Computed values

orthorhombic LiPd6Be5 (Immm) by DFT-r2SCAN -> formation enthalpy -0.58 eV/atom
Co5Ir (P-62m) by DFT-r2SCAN -> formation enthalpy 0.02 eV/atom
tetragonal PrBiCu2O2S2 (P4mm) by DFT-r2SCAN -> formation enthalpy -1.47 eV/atom
orthorhombic BaAl2O4 (Pnma) by DFT-r2SCAN -> formation enthalpy -3.01 eV/atom [measured: BaAl2O4 (P63): formation enthalpy -2324 kJ/mol (298 K, Kubaschewski's thermochemical tables)]
tetragonal HfPt2Au (P4/mmm) by DFT-r2SCAN -> formation enthalpy -0.88 eV/atom
christelite (Cu2Zn3(SO4)2(OH)6·4H2O) by r²SCAN+U -> formation enthalpy -1.29 eV/atom
monoclinic CsRbCdSn (P21/m) by DFT-r2SCAN -> formation enthalpy -0.29 eV/atom
cubic AgCu3Mn4O12 (Im-3) by r²SCAN+U -> formation enthalpy -1.31 eV/atom
hexagonal MoRu3 (P-6m2) by DFT-r2SCAN -> formation enthalpy 0.06 eV/atom
Y2MnGe3 (Pmm2) by DFT-r2SCAN -> formation enthalpy -0.62 eV/atom
Sc2MgS (R-3m) by DFT-r2SCAN -> formation enthalpy -1.04 eV/atom
trigonal Ta3WCr8 (P3m1) by DFT-r2SCAN -> formation enthalpy 0.12 eV/atom
monoclinic Sc2Ta4Sn3C3 (C2/c) by DFT-r2SCAN -> formation enthalpy -0.59 eV/atom
Mn3In2Cl8 (C2/m) by r²SCAN+U+rVV10 -> formation enthalpy -1.40 eV/atom
Li13P4N10Br3 (Fm-3m) by DFT-r2SCAN -> formation enthalpy -1.08 eV/atom
rhombohedral CoNi2CuAl4 (R-3m) by DFT-r2SCAN -> formation enthalpy -0.54 eV/atom
rhombohedral Sr2CaCu9 (R-3m) by DFT-r2SCAN -> formation enthalpy -0.01 eV/atom
hexagonal LiBa2AgP2 (P-6m2) by r²SCAN+rVV10 -> formation enthalpy -1.00 eV/atom
orthorhombic Mn2CoSn (Imm2) by DFT-r2SCAN -> formation enthalpy -0.03 eV/atom
tetragonal Ba2SrMg3 (P4/mmm) by DFT-r2SCAN -> formation enthalpy -0.05 eV/atom
tetragonal LuFe2B2 (I4/mmm) by DFT-r2SCAN -> formation enthalpy -0.42 eV/atom
monoclinic Mg4Ag2Ga3 (C2/m) by DFT-r2SCAN -> formation enthalpy -0.10 eV/atom
cubic Cs3CrH6 (Fm-3m) by DFT-r2SCAN -> formation enthalpy -0.28 eV/atom
Sr2TeBrCl (C2/m) by r²SCAN+rVV10 -> formation enthalpy -2.32 eV/atom
orthorhombic HfVB3 (Cmcm) by DFT-r2SCAN -> formation enthalpy -0.92 eV/atom
Sc6RuIn3 (P21/m) by DFT-r2SCAN -> formation enthalpy -0.49 eV/atom
ZrNi9In2 (R-3m) by DFT-r2SCAN -> formation enthalpy -0.18 eV/atom
monoclinic Ca2Au2Ge (C2/c) by DFT-r2SCAN -> formation enthalpy -0.74 eV/atom
triclinic BaH2S8 (P-1) by r²SCAN+rVV10 -> formation enthalpy -0.45 eV/atom
trigonal PaPdGeH (P3m1) by DFT-r2SCAN -> formation enthalpy -0.62 eV/atom
CsMnScCl6 (P312) by r²SCAN+U+rVV10 -> formation enthalpy -2.15 eV/atom
orthorhombic Au3Al2 (Pnma) by DFT-r2SCAN -> formation enthalpy -0.36 eV/atom